Simulation summary

Al$_{4}$AsSbBi$_{2}$ (P2/m, #10) (pressure: 1.5 GPa) was studied in DFT (PBEsol), where its volume equals 22.5 A^3/atom. SnPb3STeSe2 (Pmm2) (-1% uniaxial strain along [100]) was studied in DFT (PBEsol), where its volume equals 28.7 A^3/atom. Within SOGGA, Cu$_{3}$AuAg$_{8}$ (C2/m, #12) is found to have a volume of 15.2 A^3/atom. CdPbTe2 (R3m) was studied in r²SCAN+rVV10, where its volume equals 39.8 A^3/atom. Within DFT (PBEsol), Ga$_{2}$AlN$_{2}$As (P3m1, #156) is found to have a volume of 14.1 A^3/atom. PtSe$_{2}$ (Fd$\bar{3}$m, #227) was studied in DFT (PBEsol), where its volume equals 23.6 A^3/atom. As measured, PtSe2 (P-3m1) has a volume of 20.18 Å³/atom (diffraction). Within DFT (PBEsol), SrPd3Au2 (Cmmm) is found to have a volume of 19.1 A^3/atom. Rb4ZnP2 (R-3m) was studied in MACE-MPA-0 (machine-learned potential), where its volume equals 39.0 A^3/atom.